DFT results

Crystal; Space group; System; Method; Result; lab value
Ba₃W₂O₉; #166; -; HSE06 hybrid DFT; theoretical band gap 4.15 eV; -
Al₂CS (0001); #166; -; band alignment in G0W0 (on r²SCAN's bands); "ionization energy (G0W0) 6.79 eV; E_vac − E_CBM (G0W0, most stable face) 2.95 eV"; -
HfZr₂N₄; #62; -; a calculation of effective masses (r²SCAN on HSE06's structure, without spin-orbit coupling); abs(Ev↑ − Ev↓) 0.00 eV; -
C₂O; #63; -; r²SCAN+D4; net magnetic moment μ 0.00 μB/atom; -
HgCo₁₅(CO₃)₁₆; #148; -; r²SCAN+U; "elastic shear modulus 57 GPa; modulus of elasticity in tension 148 GPa"; -
NaLiS; P4/nmm; -; HSE06 hybrid DFT; theoretical band gap 4.28 eV; -
Hg₈Cd₇TcTe₈S₈; #1; -; r2SCAN meta-GGA; "density 6.48 g/cm³; energy relative to competing phases 157 meV atom⁻¹; cohesive energy Ec 2.19 eV per atom; DOS at EF 0.00 per eV per atom"; -
Nb16CoRu8B16; P1; no spin; r2SCAN meta-GGA; heat of formation -0.58 eV per atom; -
W₂Al (001); #136; -; r2SCAN meta-GGA; specific surface energy 2.60 J/m²; -
Nb₂C (0001); #164; sites: 1; RPA, on RPBE's structures; ΔE_ads of OH at the RPA level -2.15 eV; -
Ba₅Sb₃ (0001); #193; -; r2SCAN meta-GGA; WF 1.45 eV; -
Cu₁₆Zn₈Sn₇ReS₃₂; #82; -; r2SCAN meta-GGA; "elastic shear modulus 32 GPa; modulus of elasticity in tension 85 GPa"; -
Mg₈Hg₃ReS₁₂; #1; -; HSE06 hybrid DFT; theoretical direct band gap 1.46 eV; -
Ag₈Cd₁₆AuAl₇O₃₂; #5; -; HSE06 hybrid DFT; theoretical band gap 1.02 eV; -
PtCu3; C2/m; -; r2SCAN meta-GGA; volume per atom 12.6 A^3/atom; -
MgNi₇Sn₈(BO₃)₁₆; #148; -; r²SCAN+U; volume per atom 9.5 A^3/atom; -
WAlB MAB phase; -; -; r2SCAN meta-GGA; bulk modulus 245 GPa; -
Cd₃BeTe₄ (102); #121; -; r²SCAN+rVV10; valence band maximum below the vacuum level 5.54 eV; -
ScZr₅N₄; #12; -; r2SCAN meta-GGA; "surface formation energy of the most favourable termination of the easiest face at the N-rich extreme 1.53 J/m²; electron work function for the energetically most favorable surface orientation and termination in the nitrogen-rich limit 3.30 eV"; -
HfTiN₂ (10-14); #166; sites: 1; RPA, on RPBE's structures; ΔE_ads of CO at the RPA level -0.53 eV; -
Sr₈V₆O₁₉; #38; -; r2SCAN meta-GGA; "density 5.20 g/cm³; energy relative to competing phases 9 meV atom⁻¹; cohesive energy Ec 5.92 eV per atom"; -
Sc2VO5; P1; -; r²SCAN+U; volume per atom 11.0 A^3/atom; Sc2VO5 (I-4): volume 11.08 Å³/atom (296 K, diffraction)
ZrFe₃Si₂ (001); #12; -; r2SCAN meta-GGA; specific surface energy 2.40 J/m²; -
Hf₄NiN₂; #63; neutral nitrogen monovacancy, at the N-rich extreme; r2SCAN meta-GGA; defect formation energy 4.28 eV; -
Ca2SnS4; Pnma; -; r²SCAN+rVV10; heat of formation -1.62 eV per atom; -
Ra₃Sb₂O; #63; -; r²SCAN+rVV10; net magnetic moment μ 0.00 μB/atom; -
Sc₄V₂₃PdGe₂₄; #5; -; r2SCAN meta-GGA; bulk modulus 138 GPa; -
Pb₂SiSe₄; #14; -; HSE06 hybrid DFT; "theoretical direct band gap 2.44 eV; bandgap calculated with spin–orbit coupling (SOC) 2.14 eV"; -
Ga8SnSi7O28; P1; -; HSE06 hybrid DFT; bandgap calculated with spin–orbit coupling (SOC) 5.05 eV; -
stannite-type Ag₂ZnSnS₄; -; -; r2SCAN meta-GGA; formation energy E_f of the most favorable swap defect between two different elements 0.38 eV; -
GaAlSbAs; #160; -; HSE06 hybrid DFT; "theoretical direct band gap 0.22 eV; bandgap calculated with spin–orbit coupling (SOC) 0.00 eV"; -
BiScTe₃ (11-20); #160; -; r²SCAN+rVV10; specific surface energy 0.67 J/m²; -